First-principles data

Cu2Mg3Sc3 [P-62m] | MS-PBEl | DOS within ~0.2 eV of E_F 0.939 states/eV per atom
Al3As2Bi [Imm2], on the lattice of Al3As2Sb | DFT-r2SCAN (remark: without LO-TO splitting) | maximum zone-center phonon frequency (no LO-TO splitting) 364 cm-1
HfN4NbTi2 [I4/mmm] | DFT-PBEsol | bulk resistivity at room temperature 27.4 μΩ cm
CsH2I [Pmmn] | GW (G₀W₀@LDA) | theoretical bandgap 6.55 eV
HfO3Pb [R3m] | PET-MAD-S 1.6 (machine-learned potential) | V/N 14.4 Å3/atom; vs measured: HfO3Pb (Pbam): volume 14.12 Å³/atom (diffraction)
La3S6Y [P3m1], biaxially strained by -1.5% in the (11-20) plane, cell otherwise fixed | DFT-PBEsol | theoretical smallest valence-to-conduction band gap at the same k-point 1.925 eV
BW2 [I4/mcm], +4.5% strain applied along the [100] axis | DFT-r2SCAN (remark: without LO-TO splitting) | maximum zone-center phonon frequency (no LO-TO splitting) 579 cm-1
Ba4In3Sb4Tl [Cm] | DFT-r2SCAN | polycrystalline longitudinal sound velocity 3.142 km/s | transverse wave speed c_T in a polycrystalline solid 1.817 km/s | Debye temperature from elastic constants 178.3 K